Simulation summary

crystal	symmetry	case	measured	method	remark	result
Ti2SiGeO8	I-4m2, No. 119	at the lattice parameters of Hf2SiGeO8	-	PBEsol	-	second-order elastic constant C33 362.2 GPa; second-order elastic constant C44 38.92 GPa; Poisson's ratio (Voigt–Reuss–Hill average) 0.305; vL (polycrystal) 7.074 km/s; aggregate shear-wave velocity VS 3.747 km/s; elastic Debye temperature θD 558.9 K
Co5Ir	P4/mmm, No. 123	under biaxial strain of -1% in the (001) plane	-	PBEsol	-	volume per atom 11.0 A^3/atom
La2GeBr2	P-3m1	-	-	GW (G0W0@HSE06)	-	calculated Eg 0.79 eV
PtPd2Tl	P4/mmm, No. 123	under biaxial strain of +1.6% in the (001) plane	-	PBEsol+DMFT	-	largest long-lived d-shell local moment in the paramagnetic state 0.037 Bohr magnetons; max. d-shell μ_inst 0.714 Bohr magnetons; effective mass enhancement 1.034
Ca3Zn3Hg	Imm2, No. 44	-	-	WC	-	volume per atom 23.7 A^3/atom
NiPtF6	P312, No. 149	-	-	HSE06	-	maximum local spin moment 1.791 Bohr magnetons
PdNi3	Imm2, No. 44	AFM stacking of FM (100) layers	Ni0.75Pd0.25 (alloy, Fm-3m): saturation moment per atom = 0.59 μB	PBEsol	-	magnetic moment 0.00 μB/atom
AgCu2Bi4	R-3m, No. 166	-	-	r2SCAN	-	volumetric mass density 10.31 g/cc; mean NN distance 2.804 Å; a-axis lattice constant 4.545 Å; unit-cell parameter c 28.92 Å; mean first-shell distance at the Bi site 2.937 Å
Au7Cu2	P-31m, No. 162	-	-	SevenNet-l3i5 (machine-learned potential)	-	lowest optical-branch frequency at the BZ center (negative for an imaginary mode) 38.20 cm-1
CdAuSn	F-43m, No. 216	-	-	r2SCAN	-	volumetric mass density 10.08 g/cc; mean NN distance 2.840 Å; a-axis lattice constant 6.558 Å; mean bond length between the Cd site and its 4 nearest neighbours 2.840 Å
LiTiPt2	P4/mmm, No. 123	-	-	MACE-MPA-0 (machine-learned potential)	-	second-order elastic constant C11 150.4 GPa; second-order elastic constant C12 163.0 GPa; second-order elastic constant C13 114.1 GPa; second-order elastic constant C33 261.9 GPa; second-order elastic constant C44 54.87 GPa
GdOH	R-3m, No. 166	-	-	PBEsol	-	Hill shear modulus 57.50 GPa; Hill-averaged Young's modulus 147.0 GPa; second-order elastic constant C11 207.5 GPa; second-order elastic constant C12 90.52 GPa; second-order elastic constant C13 60.67 GPa; second-order elastic constant C33 168.2 GPa
LiAgCrO4	I-4, No. 82	-	-	PBEsol	-	lowest optical-branch frequency at the BZ center (negative for an imaginary mode) 84.93 cm-1; average high-frequency dielectric constant 4.584; orientationally averaged refractive index in the long-wavelength limit 2.141
AgCu2PTe4	Fmm2, No. 42	-	-	sX-LDA	-	calculated Eg 0.44 eV
Mg2Cu	P4/mmm, No. 123	-	-	RPA@r2SCAN	-	energy difference ΔE with respect to the P-3m1 phase -61.01 meV per atom
Li3TaNb2Co3Al3	P1	-	-	HISS	-	calculated Eg 0.75 eV
In2Se	Pnnm	at 4 GPa	In2Se (phase not stated) at ambient pressure: density = 6.17 g/cm³	r2SCAN	-	a-axis lattice constant 11.17 Å; unit-cell edge length b 14.89 Å; unit-cell parameter c 3.727 Å; volumetric mass density 6.615 g/cc; mean NN distance 2.763 Å; shortest In nearest-neighbor distance 2.715 Å
HfPd4In3	R-3m	-	-	PET-OMAD-S (machine-learned potential)	-	volume per atom 17.2 A^3/atom
TiNb3C4	Pmm2, No. 25	-	-	PBEsol	-	volume per atom 11.6 A^3/atom
In5P2AsSb2	I-4m2	-	-	r2SCAN	-	Hill shear modulus 27.21 GPa; Hill-averaged Young's modulus 69.98 GPa; second-order elastic constant C11 96.84 GPa; second-order elastic constant C12 24.98 GPa; second-order elastic constant C13 42.30 GPa; second-order elastic constant C33 77.34 GPa
Ga2SeTe2	R-3m, No. 166	-	-	r2SCAN+rVV10	doubtful: it relaxed to a cell whose proportions differ from the given one's by over 8%	electronic density of states near the Fermi level (within about 0.2 eV) 0.399 states/eV per atom; Hill shear modulus 12.34 GPa; Hill-averaged Young's modulus 33.11 GPa; second-order elastic constant C11 67.26 GPa; second-order elastic constant C12 39.53 GPa; second-order elastic constant C13 21.71 GPa
Ga4Al2As3Bi3	P3m1, No. 156	-	-	SevenNet-0 (machine-learned potential)	-	ΔHf -0.13 eV atom⁻¹
TiCrP	P-62m, No. 189	under biaxial strain of +1.6% in the (0001) plane	-	optB88-vdW	-	electronic density of states near the Fermi level (within about 0.2 eV) 0.544 states/eV per atom
AuVS2	R-3m, No. 166	at a pressure of 15 GPa	-	SG4	-	electronic density of states near the Fermi level (within about 0.2 eV) 0.359 states/eV per atom; average band velocity magnitude at EF 4.113 10⁵ m/s